Simulation summary

At the DFT (r2SCAN) level, tetragonal Ba2HgO4 (I4/mmm) shows a mean atomic volume of 17.2 Å³ per atom.
According to DFT (r2SCAN), cubic Ti3Bi (Pm-3n) has a mean atomic volume of 18.7 Å³ per atom.
At the r2SCANh level, In2Al3As5 (Cmc21) shows a mean atomic volume of 24.8 Å³ per atom.
At the DFT (r2SCAN) level, orthorhombic ScAl2N3 (Cmc2_1) shows a mean atomic volume of 11.5 Å³ per atom.
At the optB86b-vdW level, rhombohedral Ba4O3 (R-3m) shows a mean atomic volume of 25.6 Å³ per atom.
According to r2SCAN+U, triclinic Ag2CuO4 (P-1) has a mean atomic volume of 13.2 Å³ per atom.
According to DFT (r2SCAN), hexagonal CaRh3Ga2 (P6/mmm) has a mean atomic volume of 17.1 Å³ per atom.
At the DFT (r2SCAN) level, Mo2Ir3B5 (Imm2) shows a mean atomic volume of 10.6 Å³ per atom.
At the DFT (r2SCAN) level, PaOs3B (Pm-3m) shows a mean atomic volume of 14.9 Å³ per atom.
According to r2SCAN+rVV10, monoclinic BaTe2O4F2·H2O (C2/c) has a mean atomic volume of 14.5 Å³ per atom.
According to r2SCAN+U, monoclinic Fe2Pt2O7 (P2_1/c) has a mean atomic volume of 10.7 Å³ per atom.
At the DFT (r2SCAN) level, cubic Ta3Rh3Sb4 (I-43d) shows a mean atomic volume of 19.0 Å³ per atom.
According to r2SCAN+U, monoclinic Sr2La2TaNbV2O12 (Pc) has a mean atomic volume of 12.8 Å³ per atom.
At the r2SCAN+rVV10 level, monoclinic Hg2In4P5Se (Cm) shows a mean atomic volume of 25.9 Å³ per atom.
According to r2SCAN+rVV10, TlMg2SbO6 (P-1) has a mean atomic volume of 12.2 Å³ per atom.
Measurements on Ca2Ta2O7 (Fd-3m) find a volume of 12.67 Å³/atom (diffraction). According to DFT (r2SCAN), Ca2Ta2O7 (Imma) has a mean atomic volume of 13.0 Å³ per atom.
Experimentally, CaNb2O6 (Pbcn) has a volume of 12.41 Å³/atom (diffraction). According to DFT (r2SCAN), CaNb2O6 (C2/m) has a mean atomic volume of 13.8 Å³ per atom.
According to r2SCAN+rVV10, tetragonal GaPSe4 (P-42c) has a mean atomic volume of 27.6 Å³ per atom.
At the DFT (r2SCAN) level, K4NaAlP2 (Ibam) shows a mean atomic volume of 35.9 Å³ per atom.
According to r2SCAN+rVV10, monoclinic KTlMoO4 (C2/m) has a mean atomic volume of 18.2 Å³ per atom.
In the lab, K2LiVO4 (C2/m) shows a volume of 15.24 Å³/atom (diffraction). At the DFT (r2SCAN) level, orthorhombic K2LiVO4 (Pbca) shows a mean atomic volume of 16.6 Å³ per atom.
At the DFT (r2SCAN) level, rhombohedral AlTi4Si2N8 (R-3m) shows a mean atomic volume of 9.8 Å³ per atom.
At the r2SCAN+rVV10 level, trigonal Sc5InSn3Se12 (P3m1) shows a mean atomic volume of 25.2 Å³ per atom.
According to vdW-DF3-opt2, trigonal Ca3SCl (P-3m1) has a mean atomic volume of 29.9 Å³ per atom.